Computed values

1. TiSSe (C2/m): rev-vdW-DF2 density of states within about 0.2 eV of the Fermi level 0.190 states/eV per atom
2. pyrite-type ruthenium disulfide, pressurized to 6 GPa: PET-OMAD-S+D3(BJ) (machine-learned potential) volume 13.7 Å³ per atom [measured: RuS2 (Pa-3) at ambient pressure: volume 14.72 Å³/atom (diffraction)]
3. PbZnSe2 (R3m), pressurized to 3 GPa: DFT (PBEsol) lattice constant a 3.962 Å, lattice constant c 23.96 Å, density 6.585 g/cm³, mean distance to the nearest neighbour 2.514 Å, shortest distance from Pb to its first shell of neighbours 2.786 Å, longest distance from Pb to its first shell of neighbours 2.786 Å
4. Cu2AlGaS4 (I-4): DFT-LDA hole mass (harmonic mean over directions) 0.450 m_e